First-principles data

According to optB88-vdW, a 2D sheet of MoSe<sub>4</sub>Ta has a work function of 5.70 eV.
According to DFT-PBEsol, the trigonal Mo<sub>2</sub>Nb(10-10) surface in P-3m1 (thickness t = 7.7 Å) has a work function of 4.12 eV.
According to WC, the rutile IrO<sub>2</sub>(001) surface (thickness t = 4.7 Å) has a work function of 4.84 eV.
In experiments on WO2 (P21/c), the work function is 4.95 eV. According to DFT (LDA), the (001) surface of rutile WO2 in P42/mnm (9.3 Å film) has a work function of 3.76 eV.
At the rev-vdW-DF2 level, a (100) surface slab of Ge<sub>2</sub>NbSi<sub>2</sub>W (ca. 12 Å thick, in the ordered crystal's own setting) shows a work function of 4.65 eV.
According to vdW-DF-cx, a 2D sheet of trigonal NbSSe in P-3m1 (layer count 1) (remark: doubtful) has a work function of 5.95 eV.
When Fe (Im-3m) is measured, the work function is 4.81 eV ((111) face). At the DFT-PBEsol level, the cubic Fe(111) surface in Fm-3m (thickness t = 3.9 Å) shows a work function of 5.28 eV.
At the DFT-PBE level, a phosphorus atom occupying a sulfur lattice site (P<sub>S</sub>) in a sheet of S<sub>2</sub>Ta (1/24 substitution) shows a work function of 5.94 eV.
At the DFT-PBEsol level, the tetragonal CN<sub>2</sub>Ti<sub>2</sub>Zr(110) surface in I4mm (thickness t = 6.6 Å) shows a work function of 3.01 eV.
At the DFT-PBEsol level, the orthorhombic InS(010) surface (thickness t = 16.0 Å) shows a work function of 4.36 eV.
At the PBE+D3(BJ) level, the orthorhombic AlBa<sub>2</sub>Sb(010) surface in Amm2 (thickness t = 10.5 Å) shows a work function of 2.78 eV.
According to DFT-PBEsol, the (010) surface of FeNiSi2 in Pmn21 (5.3 Å film) (remark: doubtful) has a work function of 5.03 eV.
At the DFT-PBEsol level, the orthorhombic FeSTe(100) surface in Pmn2<sub>1</sub> (thickness t = 9.0 Å) (remark: doubtful) shows a work function of 4.88 eV.
According to DFT-PBE, the tetragonal ordered Zr<sub>0.2</sub>Ti<sub>0.8</sub>N(001) surface in I4/m (thickness t = 4.3 Å) has a work function of 2.53 eV.
At the DFT-PBE level, the orthorhombic Ag<sub>2</sub>GeO<sub>3</sub>(100) surface in Pmmn (thickness t = 9.1 Å) shows a work function of 5.33 eV.
According to DFT-PBEsol, the tetragonal NiW(110) surface in P4/mmm (thickness t = 5.6 Å) has a work function of 4.47 eV.
At the DFT-PBE level, the tetragonal CN<sub>2</sub>Nb<sub>4</sub>(100) surface in I4/mmm (thickness t = 11.1 Å) shows a work function of 3.38 eV.
According to DFT-PBEsol, a (11-20) surface slab of LiPd (thickness: approx. 10 Å) has a work function of 3.49 eV.
According to DFT-PBE, the orthorhombic CNb<sub>2</sub>(100) surface in Pnma (thickness t = 10.9 Å) has a work function of 3.33 eV.
According to DFT-PBE, the tetragonal Al<sub>2</sub>CuNi(110) surface in P4/mmm (thickness t = 8.3 Å) has a work function of 4.70 eV.
According to DFT-PBE, the monoclinic AuCa<sub>6</sub>Mg(010) surface in C2/m (thickness t = 8.7 Å) has a work function of 2.81 eV.
According to DFT (LDA), the tetragonal Si<sub>2</sub>Sr(110) surface in I4<sub>1</sub>/amd (thickness t = 6.1 Å) has a work function of 3.56 eV.
At the DFT (LDA) level, a 2D sheet of rhombohedral BrMoP in R3m (2-layer stack) (remark: doubtful) shows a work function of 3.85 eV.
At the DFT-PBE level, a neutral carbon vacancy (V<sub>C</sub>) (site 2 of 3) in a sheet of C<sub>3</sub>Pb<sub>3</sub>Si<sub>2</sub> (32-atom simulation cell) (remark: doubtful) shows a work function of 4.09 eV.